DFT results

r²SCAN+rVV10 gives 3C-carborundum (space group F-43m) a mean atomic volume of 10.3 Å3/atom. In experiments on it, the volume is 10.35 Å³/atom (diffraction).
r²SCAN+rVV10 predicts that cubic Sc2OsTl (space group Fm-3m) has a mean atomic volume of 18.9 Å3/atom.
r2SCAN meta-GGA gives tetragonal Li2Zn3S4 (space group P-4m2) a mean atomic volume of 18.1 Å3/atom.
r²SCAN+rVV10 gives ScPdSb (space group P4/nmm) a mean atomic volume of 20.0 Å3/atom.